Compound	Symmetry	System	observed	Functional	Remark	Result
rhombohedral As1 In1 Mn2 Pd4	R-3m	constrained to the Mn2Pd4InSb lattice	-	GGA-PBEsol	-	DOS near EF (about ±0.2 eV) 0.459 states/eV per atom; spin polarization ratio near the Fermi energy -22.51 %; maximum site-projected spin moment 4.011 μB
tetragonal As1 In3 Sb2	I4/mmm	uniaxial strain ε = -0.8% along [110]	-	r²SCAN	-	DOS near EF (about ±0.2 eV) 0.544 states/eV per atom; strain energy per atom 0.582 meV per atom; stress along the uniaxial loading direction (positive for tension) -0.931 GPa
monoclinic Ag1 Ba2 Pd2	C2/c	constrained to the Sr2Pd2Ag lattice	-	HSE12	-	DOS near EF (about ±0.2 eV) 0.331 states/eV per atom
monoclinic Nb4 Ti1	C2/m	uniaxial [100] strain of +1.6%, laterally clamped	-	GGA-PBEsol	-	DOS near EF (about ±0.2 eV) 1.462 states/eV per atom; strain energy per atom 2.936 meV per atom; stress along the uniaxial loading direction (positive for tension) 3.480 GPa
A15 Mo3Ge	Pm-3n	under 3 GPa	-	GGA-PBEsol	-	DOS near EF (about ±0.2 eV) 0.516 states/eV per atom
CePd2In	Fm-3m	-	CePd2In (P63/mmc): ordered moment = 0.11 μB (for Ce, In NMR and NQR in the antiferromagnetic state)	PBEsol+SOC	-	DOS near EF (about ±0.2 eV) 1.777 states/eV per atom; maximum site-projected spin moment 0.336 μB; maximum on-site orbital magnetic moment (absolute value) 0.322 μB
orthorhombic Cr2 N4 Ta1 Ti1	Pmm2	under 4.5 GPa	-	GGA-PBEsol	-	DOS near EF (about ±0.2 eV) 0.349 states/eV per atom; spin polarization ratio near the Fermi energy -41.58 %; maximum site-projected spin moment 1.944 μB
tetragonal Al1 Ge3 Ni4 Y2	P-4m2	uniaxial strain ε = -1.5% along [100]	-	r2SCAN+rVV10	-	DOS near EF (about ±0.2 eV) 0.591 states/eV per atom
hexagonal Fe1 Ga2 Ti6	P-62m	-	-	r2SCAN+rVV10	-	DOS near EF (about ±0.2 eV) 1.134 states/eV per atom
monoclinic Hf1 Se2 Sn1 Te2	C2/m	-	-	HSE	-	DOS near EF (about ±0.2 eV) 0.330 states/eV per atom
rhombohedral N4 Sc3 Ti2	R-3m	constrained to the Sc3Zr2N4 lattice	-	r²SCAN	-	DOS near EF (about ±0.2 eV) 0.427 states/eV per atom
Ni2CuIn	P4/mmm	-	-	SCAN	-	DOS near EF (about ±0.2 eV) 0.354 states/eV per atom
orthorhombic Ni4 Ti1 Zr3	Pmmm	-	-	GGA-PBEsol	-	DOS near EF (about ±0.2 eV) 1.112 states/eV per atom
SrPb3	Pm-3m	-	-	GW (G0W0 from PBE)	doubtful	DOS near EF (about ±0.2 eV) 0.466 states/eV per atom; avg. Fermi velocity vF 3.892 10⁵ m/s
TiHf5NiPt	Pmm2	-	-	HSE	-	DOS near EF (about ±0.2 eV) 0.870 states/eV per atom
rhombohedral Co1 La1 O3	R-3c	(0001) biaxial strain, ε∥ = +1%, ε⊥ = 0	-	GGA-PBEsol	-	DOS near EF (about ±0.2 eV) 0.523 states/eV per atom; strain energy per atom 2.787 meV per atom; mean in-plane normal stress in the tension-positive convention 4.481 GPa
hexagonal Co1 Ni6 Pt1	P-6m2	-	-	r2SCAN+rVV10	-	DOS near EF (about ±0.2 eV) 1.418 states/eV per atom; spin polarization ratio near the Fermi energy -78.97 %; maximum site-projected spin moment 2.097 μB
monoclinic Hf2 Te6 Ti1	C2/m	-	-	r2SCAN+D3(BJ)	-	DOS near EF (about ±0.2 eV) 0.269 states/eV per atom
orthorhombic Cu3 Ga2 Pt3	Pmmm	-	-	HSE	-	DOS near EF (about ±0.2 eV) 0.177 states/eV per atom; shear modulus (VRH average) 69.63 GPa; E_Hill 185.1 GPa; Poisson's ratio (Voigt–Reuss–Hill average) 0.329; longitudinal acoustic velocity (polycrystalline average) 4.448 km s⁻¹; transverse acoustic velocity vT in polycrystalline form 2.244 km s⁻¹
tetragonal Ge1 Ni1	P4/mmm	constrained to the NiSi lattice	-	GGA-PBEsol	-	DOS near EF (about ±0.2 eV) 0.437 states/eV per atom; avg. Fermi velocity vF 6.151 10⁵ m/s; maximum site-projected spin moment 0.000 μB
cubic Ag1 Pt7	Fm-3m	-	-	HSE	doubtful	DOS near EF (about ±0.2 eV) 0.836 states/eV per atom
rhombohedral Ni1 Ru1 Si3 V1	R3m	-	-	DFT-LDA	-	DOS near EF (about ±0.2 eV) 0.550 states/eV per atom
TaVSi2As2	P4mm	+3.6% biaxial strain in the (110) plane, other dimensions held	-	r2SCAN-L	-	DOS near EF (about ±0.2 eV) 0.284 states/eV per atom
Ta3W2	I4/mmm	-	Ta0.6W0.4 (alloy, Im-3m): Young's modulus = 290 GPa (polycrystal, powder metallurgy, read from smoothed curve)	r²SCAN	-	DOS near EF (about ±0.2 eV) 0.851 states/eV per atom; shear modulus (VRH average) 59.79 GPa; E_Hill 165.7 GPa; C11 347.1 GPa; C12 180.4 GPa; C13 194.8 GPa